Task: estimate the r2SCAN result for a neutral Rh vacancy in PdRh2Se4 in I41/amd (28-atom cell).
Answer: mean radial displacement of the defect's first coordination shell (positive outward) 0.010 Å and max. displacement of host atoms 0.081 Å

Q: What does HISS give for Zn_i (q = 0) in Zr4ZnO2 in P21/m (28 atoms per supercell)?
A: The average DOS within approximately ±0.4 eV of the Fermi level is 0.370 states/eV per atom.

Q: What does PBEsol give for a (010) slab of AuSn3Sb in P21/c (4.5 Å thin film)?
A: The vacuum work function is 4.33 eV.

Q: What does r2SCAN give for Zr3WN6 in Cmc21?
A: The average volume per atom is 12.5 Å³/atom.

Q: What does r²SCAN+D3(BJ)-ATM give for a (11-20) slab of GaAl3N3As in P3m1 (6.5 Å thin film)?
A: The surface energy σ is 0.88 J/m².

Q: What does PBEsol give for Pd substituting for Si in Hf2Si in I4/mcm (1 in 8)?
A: The average DOS within approximately ±0.4 eV of the Fermi level is 0.652 states/eV per atom.

Task: estimate the PBEsol result for Zn_Ti (q = 0) in TiCoNiZn in F-43m (32 atoms per supercell).
Answer: mean radial displacement of the defect's first coordination shell (positive outward) -0.019 Å and max. displacement of host atoms 0.021 Å

Q: What does PBEsol give for S substituting for Se (8-fold site) in Pd3Se2 in Cmcm (1 in 12)?
A: The substitution energy E_sub is 0.22 eV.

Task: estimate the PBEsol result for Cu substituting for Zn in Sc2ZnO4 in Fd-3m (1 in 4).
Answer: total spin moment ms of the cell 1 μ_B and maximum local spin moment 0.608 μ_B

Task: estimate the PBEsol result for Ca8Y15PbO32 in R-3m.
Answer: maximum local spin moment 0.188 μ_B

Experiment gives undoped In0.8Ga0.2P (alloy, F-43m) a band gap of 1.54 eV (single crystal, 300 K, direct, absorption).
Q: What does DD-r²SCANH give for Va_In (q = 0) in ordered In0.8Ga0.2P in I-4 (30 atoms per supercell)?
A: The calculated maximum bandgap in the neighbourhood of the Fermi energy is 0.711 eV, the calculated E_LUMO − E_HOMO is 0.545 eV, the total spin moment ms of the cell is 3 μ_B and the maximum local spin moment is 0.447 μ_B.

Task: estimate the PBEsol result for Ti3Si in Pm-3n.
Answer: average DOS within approximately ±0.4 eV of the Fermi level 1.404 states/eV per atom

Task: estimate the r2SCAN result for a (110) slab of Sc3GaO in Cmcm (6.4 Å thin film).
Answer: surface energy σ 1.49 J/m²

Q: What does MACE-MPA-0 (machine-learned potential) give for FeMnCo2Ni8 in P-31m?
A: The formation energy from the elements is -0.01 eV per atom.

Task: estimate the r²SCAN+SOC result for the (10-10) surface of Y3Ag2Al in P-3m1 (8.7 Å film).
Answer: vacuum work function 2.99 eV

Q: What does HSE06 give for Hf2Ni in I4/mcm?
A: The average DOS within approximately ±0.2 eV of the Fermi level is 0.487 states/eV per atom.

Task: estimate the LDA result for Va_Sn (q = 0) in BaAlSnH in P3m1 (36 atoms per supercell) (remark: doubtful).
Answer: total spin moment ms of the cell 0.496 μ_B and maximum local spin moment 0.018 μ_B

Q: What does TM give for a 2D form of Ge2Si10H3?
A: The IP is 4.54 eV.

Q: What does HSE06 give for a (11-20) slab of CoPt2Ni in R-3m (12.0 Å thin film)?
A: The average DOS within approximately ±0.2 eV of the Fermi level is 0.250 states/eV per atom, the spin polarization ratio near the Fermi energy is -13.36 % and the maximum local spin moment is 2.460 μ_B.

Q: What does LDA give for Ir4Ni4Pd in I4/mmm (remark: doubtful: it includes the strain energy of another functional's geometry)?
A: The energy of mixing ΔE_mix (reference states: Ir4Ni5 and Ir4Pd5, both in space group I4/mmm) is 51.34 meV per atom.

Task: estimate the r²SCAN-L result for H_i (q = 0) in LaY4Se5 in R-3m (30 atoms per supercell).
Answer: average DOS within approximately ±0.4 eV of the Fermi level 0.490 states/eV per atom

Task: estimate the r2SCAN result for a (110) slab of NbV4Mn5 in P4/mmm (6.1 Å thin film) (remark: doubtful).
Answer: vacuum work function 4.56 eV

Q: What does HSE06 give for ScGe in Cmcm?
A: The average DOS within approximately ±0.4 eV of the Fermi level is 0.386 states/eV per atom.

Task: estimate the HSE06 result for a (100) slab of ScSeS in P21 (3.7 Å thin film) (remark: doubtful: the cell's symmetry or starting geometry may have kept it from a lower structure).
Answer: vacuum work function 4.60 eV

Task: estimate the optB86b-vdW result for a (110) slab of TiW2Mn in F-43m (8.6 Å thin film).
Answer: vacuum work function 4.88 eV

Task: estimate the MACE-MPA-0 (machine-learned potential) result for LaCu2SnSb in P4/nmm (remark: without LO-TO splitting).
Answer: highest-frequency Γ mode without LO–TO splitting 208 cm⁻¹

Task: estimate the rMS-RPBEl result for a (010) slab of Ta3W2C5 in Immm (8.8 Å thin film).
Answer: average DOS within approximately ±0.2 eV of the Fermi level 0.371 states/eV per atom

Q: What does HSE06 give for In8Bi7P in Imm2?
A: The calculated E_gap is 0.00 eV.

Task: estimate the HSE06 result for Va_Cd (q = 0) (site 3 of 3) in Cd3Ga2GeO8 in Cm (28-atom simulation cell, with respect to the elemental phases) (remark: doubtful: it includes the strain energy of another functional's geometry).
Answer: E_f 5.70 eV

Task: estimate the optPBE-vdW result for Zn_Te (q = 0) in Cu2ZnGeS3Te in Cm (32-atom simulation cell, with respect to the elemental phases) (remark: doubtful: it includes the strain energy of another functional's geometry).
Answer: E_f 0.99 eV

Q: What does PBEsol give for Sc10CoNi in P-1?
A: The average DOS within approximately ±0.4 eV of the Fermi level is 1.283 states/eV per atom and the energy of mixing ΔE_mix (reference states: Sc5Co and Sc5Ni, both in space group C2/m) is -0.788 meV per atom.

When In4Sn3O12 (alloy, R-3) is measured, the optical gap is 3.8 eV (film, UV absorption edge).
Task: estimate the LDA result for In4Sn3O12 in P1.
Answer: calculated maximum bandgap in the neighbourhood of the Fermi energy 1.028 eV and calculated E_LUMO − E_HOMO 1.028 eV